Calculated properties

compound	space group	system	measured	functional	remark	highest optical phonon frequency at Γ [cm-1]
WC-type TaN	-	+1.5% isotropic strain within the (0001) plane	-	DFT (PBE)	without LO-TO splitting	510
CdCl$_2$	R-3m	-	-	DFT-LDA	without LO-TO splitting	233
GeSi3	P2/m	-0.8% biaxial strain in the (100) plane	Si0.75Ge0.25 (diamond-type random alloy, Fd-3m): highest zone-centre phonon 502 cm⁻¹ (film, 300 K, Raman scattering)	DFT (PBEsol)	without LO-TO splitting	500
Cd$_2$HgF$_6$	Immm	-	-	SevenNet-l3i5 (machine-learned potential)	without LO-TO splitting	350